As measured, GeO2 (rutile, P42/mnm) at ambient pressure has a band gap of 4.68 eV (10 K, optical absorption). At the GLLB-SC level, rutile GeO2 (pressure: 8 GPa) shows a theoretical smallest direct gap of 4.280 eV. At the r²SCAN0 level, AlAs3Ga2 (P-4m2, No. 115) (ε_biax = +3% in the (110) plane) shows a theoretical smallest direct gap of 2.165 eV.